Simulation summary

crystal  symmetry  case  method  remark  calculated band gap [eV]  measured
monoclinic Sn$_{3}$ZrS$_{6}$Se$_{2}$  C2/m, #12  -  r²SCAN  -  0.65  -
trigonal Cd$_{2}$OS  P3m1, #156  external pressure of 2 GPa  DFT-LDA  -  0.00  -
rhombohedral Sb  -  -  HSE12s  -  0.00  Sb (amorphous): band gap 0.1 eV
rhombohedral AlGa$_{2}$In$_{2}$Sb$_{5}$  R3m, #160  -  HSE  -  0.31  -
orthorhombic NiRhCoAl  Pmmm, #47  -  AM05+SOC  -  0.00  -
rhombohedral Al$_{2}$Ga$_{3}$P$_{3}$Sb$_{2}$  R3m, #160  -  HSE  -  0.40  -
monoclinic ZnBeTeS  Pm, #6  -  SG4  -  1.04  -
tetragonal TlAgS$_{2}$  P-4m2, #115  -  HSE  -  0.42  TlAgS2 (phase not stated): band gap 1.1 eV
chalcopyrite MgSiN2  I-42d  +3% uniaxial strain along [110]  PBEsol0  -  5.46  unstrained MgSiN2 (Pna21): band gap 5.6 eV (X-ray emission and absorption)
Rb2NaCe3S6  C2/m  -  PBEsol+SOC  -  0.00  -
CdSn4SeTe4  I4mm  -  r²SCAN  -  0.00  -
trigonal Pt$_{3}$Ti$_{2}$ZrSi$_{3}$  P3m1, #156  +1% isotropic strain within the (0001) plane  HSE  -  1.69  -
monoclinic VCu$_{2}$LiSe$_{2}$S$_{2}$  P2, #3  -  DD-r2SCANH  -  2.26  -
rhombohedral Zn$_{3}$Mg$_{2}$Te$_{5}$  R3m, #160  -  HSE  -  2.37  -
Mo2Ti3Mn  R-3m  on the lattice of Ta2Ti3Mn  r²SCAN  -  0.00  -
orthorhombic PdSbAs  Pmn2$_{1}$, #31  -  HSE  -  0.00  -
monoclinic AlGa$_{2}$B$_{3}$N$_{2}$Sb$_{4}$  Cm, #8  at the lattice parameters of Ga$_{2}$AlB$_{3}$N$_{2}$As$_{4}$  WC  -  0.00  -
orthorhombic Sn$_{4}$AuAgMg$_{2}$Ba$_{4}$  Imm2, #44  -  r²SCAN  -  0.00  -
tetragonal CaO  P4$_{2}$/mnm, #136  -  HSE  -  4.47  CaO (Fm-3m): band gap 7.0 eV
orthorhombic Al$_{2}$PtIr  Cmme, #67  at the lattice parameters of IrCuAl$_{2}$  HSE12+SOC  -  0.00  -
GaAl4As4P  I-4m2  -  M08-SO  -  3.70  -
Au2HgSiS3Se  Cm  -  HSE  -  1.57  -
orthorhombic TaHfN  Pmn2$_{1}$, #31  -  HSE  -  0.00  -
orthorhombic BiBaO$_{2}$Cl  Cmcm, #63  -  HSE  -  4.35  band gap 3.71 eV (powder, UV-vis diffuse reflectance)
tetragonal perovskite PbBaO$_{3}$  -  -  DFT-LDA  doubtful: the gap is so narrow that the bands may be crossed or inverted  0.04  -
trigonal PbCd$_{3}$STe$_{3}$  P3m1, #156  at the lattice parameters of Cd$_{3}$HgSTe$_{3}$  r2SCAN+SOC  -  0.90  -
tetragonal CuNi$_{2}$Mo  P4/mmm, #123  at the lattice parameters of MoPt$_{2}$Cu  HSE  -  0.00  -
Ir5Al4Ge  P4/mmm  -2% uniaxial strain along [110]  GGA-PBEsol  -  0.00  -
rhombohedral TaO  R-3m, #166  -  SCAN  -  0.00  -
tetragonal InCd$_{2}$NaS$_{4}$  I-42m, #121  -  HLE16  -  2.73  -
BaLuO6Cl  P312  -  B3LYP  -  3.27  -
tetragonal AlP  P4$_{2}$/mnm, #136  -1.5% isotropic strain within the (100) plane  RS-DDH  -  2.58  unstrained AlP (zincblende, F-43m): band gap 2.43 eV (300 K, indirect)